Calculated properties

MgHf2O5(001) surface [Cmcm] (t_film = 10.5 Å) was studied in PBE, where its surface formation energy equals 1.61 J/m2.
Within PBEsol, the (11-20) surface of δ-WN [P-6m2] (5.7 Å film) is found to have a mean nearest-neighbor separation of 2.093 angstrom, a geometric slab thickness excluding atomic radii of 4.106 angstrom and a separation of the closest pair of atoms of 2.073 angstrom.
Mg2CdZn2O5 [R3m] was studied in MACE-MPA-0 (machine-learned potential), where its bulk modulus equals 106 GPa.
A Cu dopant on a Fe site in iron trigallide [P42/mnm] (12.5% Cu doping) was studied in LDA (remark: doubtful: the moment doesn't fit the electron count, so bands are partly filled on this k-mesh), where its net spin magnetization integrated over the cell equals 0.715 Bohr magnetons and its largest local spin magnetic moment μ_spin equals 0.257 Bohr magnetons.
Neutral antisite Y on the In sublattice in YInTeSe [R3m] (periodic cell with 28 atoms) was studied in optB88-vdW, where its calculated largest energy gap near the Fermi level equals 0.291 eV and its calculated E_gap (HOMO-LUMO) equals 0.000 eV.
Within PBE, BeAl2Ni3 [P-3m1] is found to have a free-carrier plasma energy in the c direction of 7.114 eV, a ρ0λ averaged over transport directions of 6.752 10⁻¹⁶ Ω m², an in-plane ρ0 × λ (⊥ c) of 6.795 10⁻¹⁶ Ω m², a ρλ along the c-axis of 6.667 10⁻¹⁶ Ω m², a ΔE_mix vs. Pm-3m BeNi and Pm-3m AlNi of 49.56 meV atom⁻¹ and a VRH Poisson's ratio of 0.339.
Within PBE, dhcp cobalt(0001) surface (t_film = 13.9 Å) is found to have a work function of 5.04 eV. In the lab, Co (hcp, P63/mmc) shows a work function of 5.1 eV ((0001) face, 300 K, photoemission).
A 2D sheet of lead(II) oxide [Pmn21] (number of layers: 2) was studied in r2SCAN+rVV10, where its electron affinity χ equals 2.48 eV.
The (010) surface of Nb2AsP [Imm2] (6.8 Å film) was studied in PBEsol, where its mean nearest-neighbor separation equals 2.494 angstrom, its geometric slab thickness excluding atomic radii equals 5.548 angstrom and its separation of the closest pair of atoms equals 2.451 angstrom.
Within PBEsol, indium bismuthide(100) surface [P4/nmm] (t_film = 9.7 Å) is found to have a work function of 4.05 eV.
Within PBEsol, an Au dopant on a Pt site (site 1 of 2) in ZrTiPt2Si4 [Pm] (25% Au doping) is found to have a density of states within about 0.4 eV of the Fermi energy of 0.420 states/eV per atom.
Within PBE+D3(BJ), NbWS3Se [C2/m] (remark: doubtful) is found to have a density of states within about 0.4 eV of the Fermi energy of 0.464 states/eV per atom.
The (010) surface of RuCo5Ni [Cm] (5.1 Å film) was studied in PBE, where its surface formation energy equals 2.42 J/m2.
Within PBE, GaAlB3N5 [R3m] is found to have a calculated largest energy gap near the Fermi level of 2.444 eV and a calculated E_gap (HOMO-LUMO) of 2.444 eV.
Within HSE06, neutral antisite Pb on the S sublattice in galena (lead sulfide) (periodic cell with 54 atoms) is found to have a calculated E_gap (HOMO-LUMO) of 0.124 eV and a largest local spin magnetic moment μ_spin of 0.605 Bohr magnetons.
Within PBE+D3(BJ), a Sn dopant on a Ga site in gallium arsenide (substitution level 1/16) is found to have a calculated E_gap (HOMO-LUMO) of 0.000 eV.